Simulation summary

formula & symmetry & system & functional & remark & result & experiment \\
\hline
TaSbO$_4$ & #15 & - & r2SCAN+rVV10 & - & volume per atom 12.9 Å3/atom & TaSbO4 (Pnna): volume = 13.37 Å³/atom (diffraction) \\
MnSr$_3$N$_3$ & #176 & - & r2SCAN & - & volume per atom 19.0 Å3/atom & - \\
ThAuSi & I41md & - & PBEsol with the coupling to phonons & - & Sommerfeld coefficient 9.23 mJ/(mol K²) & - \\
K$_4$PN$_3$ & #146 & - & r2SCAN+rVV10 & - & density 2.40 g/cm3; decomposition energy ΔE$_d$ (compound minus competing phases) 14 meV atom⁻¹; crystal binding energy relative to isolated atoms 3.13 eV atom⁻¹ & - \\
ZnRuNb$_2$Hf$_2$ & #99 & - & a learned potential, on a structure that the potential relaxed and DFT didn't & - & MLIP-relaxed volume (no DFT relaxation) 17.54 Å3/atom; MLIP formation energy (MLIP-relaxed structure, no DFT relaxation) -0.280 eV atom⁻¹; ΔE$_{MLIP}$ vs. competing phases (MLIP-relaxed, not DFT-relaxed) 68 meV atom⁻¹ & - \\
La$_4$B$_2$N$_5$ & #12 & - & r2SCAN+rVV10 & - & maximum Drude plasma frequency 2.80 eV; maximum-to-median ratio of the three principal plasma frequencies 1.6 & - \\
CdK$_2$I$_2$F$_2$ & #139 & - & LDA & - & pressure coefficient of the mean refractive index 27.85 10⁻³ per GPa; max. stress optical coefficient (SOC) 18.02 per TPa; maximum M$_2$ (longitudinal acoustic mode) 29.42 10⁻¹⁵ s³/kg & - \\
ordered OsGe$_{0.25}$Si$_{0.75}$ & #146 & - & r2SCAN & - & static ε$_r$ 34.0 & - \\
Zn3As2O3Cl6 & I-43m & - & r2SCAN+rVV10 & - & E$_f$ -1.32 eV atom⁻¹ & - \\
zinc hydroxyfluoride & #9 & - & r2SCAN & - & magnetic moment per atom 0.00 Bohr magnetons per atom & - \\
NF$_6$H & #119 & - & r2SCAN & - & E$_f$ -0.66 eV atom⁻¹ & - \\
Li2ScP2 & P-3m1 & - & r2SCAN & - & magnetic moment per atom 0.00 Bohr magnetons per atom & - \\
Ag$_2$BaSiSe$_4$ & #121 & - & r2SCAN+rVV10 & - & wavenumber of the softest optical phonon -15 cm-1; frequency of the highest optical mode at the Γ point (LO–TO splitting included) 428 cm-1 & - \\
LiAtCl$_6$ & #148 & - & r2SCAN+rVV10 & - & E$_f$ -0.86 eV atom⁻¹ & - \\
Zn$_7$Ni$_5$ & #47 & - & r2SCAN & - & magnetic moment per atom 0.00 Bohr magnetons per atom & - \\
Rb$_2$C$_6$H & #166 & - & r2SCAN+rVV10 & - & density 2.86 g/cm3; decomposition energy ΔE$_d$ (compound minus competing phases) 6 meV atom⁻¹; crystal binding energy relative to isolated atoms 5.68 eV atom⁻¹; N(E$_F$) 0.23 per eV per atom & - \\
Nb$_2$CuLiO$_6$ & #146 & - & the Bethe-Salpeter equation (on r2SCAN's bands) & - & BSE binding energy of the lowest singlet exciton 0.324 eV; energy of the first bright exciton relative to the lowest singlet exciton 0.000 meV; energy of the first non-dark singlet exciton relative to the lowest singlet 0.000 meV; total oscillator strength per unit volume of the lowest-energy bright exciton 0.21 per nm³; oscillator strength f of the lowest-energy bright exciton, maximized over light polarization 0.3 per nm³; energy of the lowest singlet exciton relative to the lowest triplet 12.3 meV & - \\
Ru$_2$ReHf$_3$Si$_3$ & #38 & - & r2SCAN+rVV10 & - & magnetic moment per atom 0.00 Bohr magnetons per atom & - \\
AlSiSe$_3$ & #148 & - & r2SCAN+rVV10 & - & effective mass of electrons 0.20 m0 & - \\
Zn(NH3)CN2 & P212121 & - & r2SCAN+rVV10 & - & volume per atom 10.4 Å3/atom & - \\
Al$_9$Ni$_2$Ba & #191 & - & r2SCAN & - & volume per atom 17.8 Å3/atom & - \\
Zr$_3$NaAsS$_4$ & #156 & - & r2SCAN+rVV10 & - & density 4.41 g/cm3; decomposition energy ΔE$_d$ (compound minus competing phases) 46 meV atom⁻¹; crystal binding energy relative to isolated atoms 5.49 eV atom⁻¹; N(E$_F$) 0.42 per eV per atom & - \\
tetragonal perovskite potassium chromium trifluoride & - & - & r2SCAN+rVV10 & - & E$_f$ -2.90 eV atom⁻¹ & - \\
Zn2GaSbN4 & Pc & temperature: 300 & PBEsol & - & phonon thermal conductivity κ$_{ph}$ in the best heat-conducting direction at 300 K (Boltzmann transport, PBEsol functional) 57.56 W/(m·K); average lattice thermal conductivity of the isotopically pure crystal at 300 K (BTE, PBEsol) 57.24 W/(m·K); proportion of heat-carrying phonon scattering caused by 4-phonon interactions at 300 K (Peierls-Boltzmann equation, DFT-PBEsol) 5 %; phonon mean free path at 50% cumulative lattice thermal conductivity at 300 K (BTE, PBEsol) 414.8 nm & - \\
cubic CsPbF3 & Pm-3m & - & r2SCAN & - & magnetic moment per atom 0.00 Bohr magnetons per atom & - \\
Li$_3$P$_2$ & #139 & - & r2SCAN & - & density 1.75 g/cm3; decomposition energy ΔE$_d$ (compound minus competing phases) 102 meV atom⁻¹; crystal binding energy relative to isolated atoms 2.89 eV atom⁻¹; N(E$_F$) 0.22 per eV per atom & - \\
GaGe$_2$Te$_3$ & #156 & - & r2SCAN+rVV10 & - & density 5.77 g/cm3; crystal binding energy relative to isolated atoms 3.25 eV atom⁻¹; N(E$_F$) 0.087 per eV per atom & - \\
InCa$_2$H$_2$ & #139 & - & PBEsol & - & volume per atom 18.9 Å3/atom & - \\
NaOCN & R3m & - & r2SCAN & - & volume per atom 13.9 Å3/atom & volume = 13.93 Å³/atom (diffraction) \\
Hg$_2$GeO$_4$ & #70 & - & HSE06 & - & theoretical VBM–CBM gap 2.84 eV & - \\
MoGa$_4$Cd$_3$O$_{12}$ & #206 & - & r2SCAN with independent particles and HSE06's gap, where absorption reaches 1 per μm & by direct transitions alone, 0.08 eV above the indirect gap & absorption onset (α = 1 μm⁻¹) 2.98 eV & - \\
AlAuTi & #216 & - & PBEsol & - & volume per atom 18.4 Å3/atom & - \\